{"formula": "ordered AgGaSe₀.₅S₁.₅", "sg": "C2, #5", "xc": "r2SCAN's bands fitted to HSE06's (with spin-orbit coupling)", "bandgap of the input band structure (HSE06 with SOC) [eV]": 2.02}
{"formula": "Zr-Fe-Co compound Zr₂FeCo₃", "sg": "R-3m, #166", "xc": "r²SCAN", "mass per unit volume [g/cc]": 8.05, "energy above the convex hull of competing phases [meV atom⁻¹]": 68, "E_coh [eV atom⁻¹]": 5.25, "density of states at the Fermi level [per eV per atom]": 0.73}
{"formula": "sulvanite-type Cu3TaSe4", "sg": "P-43m", "xc": "HSEsol", "calculated bandgap energy [eV]": 2.47, "experiment": "band gap = 2.43 eV (powder, optical absorption)"}
{"formula": "mercury beryllium telluride Hg₃BeTe₄", "sg": "P-43m, #215", "case": "temperature: 300", "xc": "HSE06", "lattice thermal cond. κ_latt ∥ c (T = 300 K, HSE06, Boltzmann eq.) [W/m·K]": 1.46}
{"formula": "sodium thorium fluoride Na₂ThF₆", "sg": "P321, #150", "xc": "r²SCAN", "nuclear quadrupole coupling constant of ²²⁹Th [MHz]": 181.4}
{"formula": "Rh-Au-Bi compound RhAuBi₄", "sg": "P4/mmm, #123", "xc": "Meep, on r2SCAN+rVV10", "WGP ER (λ = 248 nm) [dB]": 23.2, "transmittance of the wire-grid polariser at a wavelength of 248 nm [%]": 47}
{"formula": "titanium aluminum nitride Ti₅Al₃N", "sg": "P6₃/mcm, #193", "xc": "r²SCAN", "largest atomic magnetic moment [μ_B]": 0.44, "saturation magnetic polarisation Js [T]": 0.00, "abs(P(EF)) [%]": 0.00, "energy by which FM order is favored over the best competing order [meV per magnetic atom]": -6}
{"formula": "barium zinc oxide BaZn₂O₃", "sg": "Immm, #71", "xc": "PBEsol", "calculated bandgap energy [eV]": 1.55}
{"formula": "Cu-Zn compound Cu₇Zn₉", "sg": "Pm-3m, #221", "xc": "LDA", "formation energy from the elements [eV atom⁻¹]": -0.09}
{"formula": "Nb-Au compound Nb₃Au", "sg": "Pm-3n, #223", "case": "(100) facet", "xc": "r²SCAN", "specific surface energy [J/m2]": 2.34}
{"formula": "rock-salt SrSe", "sg": "Fm-3m", "xc": "HSE06", "calculated minimum direct band gap [eV]": 3.70, "experiment": "smallest direct gap = 4.47 eV (NaCl structure, 2 K, at X)"}
{"formula": "Rh-Pd compound Rh₂Pd₃", "sg": "R-3m, #166", "case": "(0001) facet", "xc": "r²SCAN", "specific surface energy [J/m2]": 1.46}
{"formula": "Pd-In-Sn compound PdInSn₂", "sg": "Cmce, #64", "case": "(111) facet", "xc": "r2SCAN+rVV10", "E_vac − EF [eV]": 4.28}
{"formula": "iridarsenite (IrAs₂)", "case": "temperature: 300", "xc": "Boltzmann equation in the hybrid HSE06", "mean phonon thermal conductivity at 300 K from Boltzmann transport with the HSE06 hybrid functional [W/m·K]": 37.79, "LTC in the most thermally resistive direction at 300 K from the phonon Boltzmann equation at the HSE06 level [W/m·K]": 34.78, "ratio of maximum to minimum directional lattice thermal conductivity at 300 K from the Boltzmann transport equation with HSE06": 1.14, "HSE06 mean relative line width of the phonon modes at 300 K from the Peierls-Boltzmann equation [%]": 0.19, "coherence (tunnelling) conductivity normalised to total κL at 300 K (HSE06 + BTE) [%]": 0.21}
{"formula": "thortveitite (Sc₂Si₂O₇)", "sg": "C2/m, #12", "case": "wavelength: 193, thickness: 2000, diameter: 50, bias: 3, gap: HSE06, bands: semilocal, electron mobility: 41", "xc": "a photodiode's simulation (drift-diffusion from r2SCAN and HSE06, with an input set by hand)", "remark": "with an input set by hand", "quantum efficiency at a wavelength of 193 nm [%]": 0.00, "efficiency-bandwidth product [GHz]": 0.00}
{"formula": "Y3TaO7", "sg": "C2221", "xc": "r2SCAN+rVV10", "maximum M2 (longitudinal acoustic mode) [10⁻¹⁵ s³/kg]": 1.60, "maximum n⁷p²/(ρv) for Brillouin scattering [10⁻⁹ m² s/kg]": 93.0, "pressure dependence of the mean index of refraction d⟨n⟩/dP [10⁻³ per GPa]": 2.61, "highest photoelastic stress coefficient [per TPa]": 4.77}
{"formula": "β-KrF2", "sg": "P42/mnm", "xc": "r2SCAN+D4", "net magnetic moment μ [μB/atom]": 0.00}
{"formula": "LiSr2AlGe2", "sg": "Ibam", "xc": "r2SCAN+rVV10", "mean free path above which phonons carry half of the heat at 300 K (Boltzmann transport, r²SCAN) [nm]": 24.6, "4-phonon to total scattering rate ratio for heat-carrying modes (phonon BTE, r2SCAN, 300 K) [%]": 10.0}
{"formula": "K₂ZnGe₂O₆", "sg": "C222₁, #20", "xc": "r²SCAN", "volume per atom [Å3/atom]": 15.4}
{"formula": "pyrochlore Gd₂Zr₂O₇", "xc": "r2SCANh", "largest atomic magnetic moment [μ_B]": 6.88, "saturation magnetic polarisation Js [T]": 0.00, "energy by which FM order is favored over the best competing order [meV per magnetic atom]": -2}
{"formula": "α-KGdW₂O₈", "xc": "derived from displacements and Berry phases for the dielectric response (r2SCAN+U)", "mean wavenumber of the polar vibrational modes [cm-1]": 175}
{"formula": "ordered CuIn₀.₅Ga₀.₅Te₂", "sg": "I-4, #82", "xc": "derived from AMSET without the carriers' screening of phonons (r2SCAN's bands fitted to HSE06's, with spin-orbit coupling), and from the phonons' Boltzmann equation (r2SCAN+rVV10)", "p-type zT_max at 600 K with κ_lat extrapolated from 300 K": 0.338}
{"formula": "Mn3Sn", "sg": "Fm-3m", "case": "(311) surface", "xc": "r²SCAN", "E_vac − EF [eV]": 3.83}
{"formula": "ordered CdSnSb₀.₅P₁.₅", "sg": "C2, #5", "xc": "Boltzmann equation in r2SCAN+rVV10", "fractional contribution of intermode tunnelling to κph at T = 300 K from the phonon Boltzmann equation in r2SCAN [%]": 0.55, "highest-to-lowest directional ratio of lattice thermal conductivity κl at 300 K obtained by solving the BTE with r2SCAN force constants": 1.21, "smallest eigenvalue of the κL tensor at 300 K (r2SCAN-BTE) [W/m·K]": 7.62, "⟨Γ/ω⟩ (phonon BTE, r2SCAN, 300 K) [%]": 0.83, "average κ_lat (r2SCAN+vdW, 300 K) [W/m·K]": 8.4}